| compound | space group | case | measured | theory | result |
|---|---|---|---|---|---|
| YSc5N6 | P-3m1 | biaxially strained by +1.2% in the (0001) plane | - | GGA-PBEsol | lattice constant a 3.248 angstrom; length of lattice vector c 15.64 angstrom; crystallographic density Dx 4.623 g/cm^3; mean nearest-neighbor separation 2.276 angstrom; shortest center-to-vertex distance in the N coordination polyhedron 2.267 angstrom; longest N bond length in the first coordination shell 2.364 angstrom |
| Li2NbBiO6 | R3 | - | - | HSE06@PBE | calculated band gap Eg 2.94 eV |
| LaRu2BiO6 | R32 | - | - | GGA-PBEsol | volume 12.0 A^3/atom |
| quartz (SiO2) | P3_221 | - | shear modulus = 44.1 GPa (single crystal, Hill average of measured single-crystal constants), Young's modulus = 76 GPa (quartz, single crystal, whisker, tensile along whisker axis), C11 = 86.05 GPa (α-quartz, single crystal, 298 K, constant electric field), C12 = 7.04 GPa (quartz, trigonal, single crystal, 298 K), C13 = 11.91 GPa (alpha quartz, single crystal), C33 = 107 GPa (quartz, single crystal, adiabatic) | rigid-ion Morse (force field) | G_VRH 40.72 GPa; modulus of elasticity (Hill average) 90.04 GPa; single-crystal elastic constant C11 86.56 GPa; single-crystal elastic constant C12 8.82 GPa; single-crystal elastic constant C13 11.80 GPa; single-crystal elastic constant C33 106.4 GPa |